Computed values

1. trigonal TaSi5C6 in P3m1, No. 156: PBEsol V/N 11 A^3/atom
2. tetragonal Cu2InGaS4 in I-4, No. 82: MACE-MPA-0 (machine-learned potential) V/N 21 A^3/atom
3. rhombohedral ordered Cd0.6Zn0.4S in R3m, No. 160: PBEsol V/N 22 A^3/atom
4. monoclinic SnSi4C in Cm, No. 8: PET-OMAD-S (machine-learned potential) V/N 18 A^3/atom
5. Rb2ZnSiTe4 in I-42m: HSE06 V/N 35 A^3/atom
6. cubic BaMgAgBi in F-43m, No. 216: PBEsol V/N 28 A^3/atom
7. pyrite FeS2 in Pa-3, No. 205, at a pressure of 15 GPa: PET-MAD-S 1.6 (machine-learned potential) V/N 12 A^3/atom [expt.: FeS2 (Pa-3) at ambient pressure: volume = 13.25 Å³/atom (diffraction)]
8. rhombohedral Cs3Cu3As2 in R-3m, No. 166: HSE06 V/N 31 A^3/atom
9. trigonal B8As7P in P3m1, No. 156: PBEsol V/N 13 A^3/atom
10. rhombohedral Sc2SnSe in R-3m, No. 166: LDA V/N 21 A^3/atom
11. trigonal Sn3Ge4C in P3m1, No. 156, at a pressure of 6 GPa: BEEF-vdW V/N 23 A^3/atom
12. monoclinic HfZrS2Se2 in Cm, No. 8, ε_[010] = +1%, uniaxial: r²SCAN+D3(BJ) V/N 24 A^3/atom
13. trigonal CoCuSn2 in P-3m1, No. 164: r²SCAN+rVV10 V/N 17 A^3/atom
14. monoclinic Sn3TaSe6Te2 in P2/m, No. 10: rVV10 V/N 28 A^3/atom
15. orthorhombic SrNi2Si in Pmmn, No. 59: r²SCAN+rVV10 V/N 18 A^3/atom
16. hexagonal La2InCuSi2 in P-6m2, No. 187: r2SCAN V/N 24 A^3/atom